Calculated properties

With DFT (r2SCAN), we obtain for TiW6Fe (space group R-3m) a bulk modulus of 268 GPa. With DFT (r2SCAN), we obtain for rutile-type H2Mg a volume of 10 Å³/atom. Measurements on it find a volume of 10.27 Å³/atom (diffraction). Calculations on Cu2O7Si2 (space group R3) with r²SCAN+U yield a volume of 14 Å³/atom. Calculations on Y3RuSb6 (space group P21/c) with r²SCAN+rVV10 yield a formation energy of -0.9 eV/atom. Calculations on the (1 0 1) surface of AlLiO2 (space group I-42d) with r²SCAN+rVV10 yield a surface energy of 1.8 J/m2. Calculations on Ga8BiAs6N (space group F-43m) with DFT (r2SCAN) yield a net magnetic moment of 0.0 μB/atom. With r²SCAN+U, we obtain for GaO5V2 (space group C2/c) a density of 4.40 g/cm³ and an energy above competing phases of 112 meV/atom. With DFT (r2SCAN), we obtain for W4Fe2Ge (space group I4/mmm) a formation energy of 0.3 eV/atom. Calculations on CaI6Mg2 (space group P-31m) with DFT (r2SCAN) yield a net magnetic moment of 0.0 μB/atom. With hybrid DFT (HSE06), we obtain for Rb4NaGeO3(NH)(NH2) (space group C2/c) a computed band gap of 3.4 eV. Calculations on BiVO4 (space group P21/c) with G0W0 with spin-orbit coupling yield a computed band gap of 3.1 eV. With DFT (r2SCAN), we obtain for Cl2Sr (space group P42/mnm) a density of 2.61 g/cm³, an energy above competing phases of 50 meV/atom and a cohesive energy of 4.27 eV/atom. Measurements on Cl2Sr (Fm-3m) find a cohesive energy of 4.277 eV per atom. Measurements on Cl2Sr (cubic, Fm-3m) find a density of 3.052 g/cm³ (298 K). Calculations on BiCs4InSn2 (space group C2/c) with hybrid DFT (HSE06) yield a computed band gap of 0.9 eV. Calculations on BeNiSi (space group Pnma) with DFT (r2SCAN) yield a formation energy of -0.3 eV/atom. With DFT (r2SCAN), we obtain for GePdV (space group Pnma) a largest atomic moment of 2.10 μB, a magnetisation of 0.00 T, a size of the spin polarisation at Fermi level of 0.00 % and a lead of parallel spins over the best other order of -173.7 meV per magnetic atom. Calculations on Na2W4O13 (space group P-1) with G0W0@r²SCAN (with r²SCAN's spin-orbit coupling added) yield a computed least direct gap by G0W0 with spin-orbit coupling of 5.04 eV and a computed excess of the least direct gap over the band gap by G0W0 with spin-orbit coupling of 0.05 eV.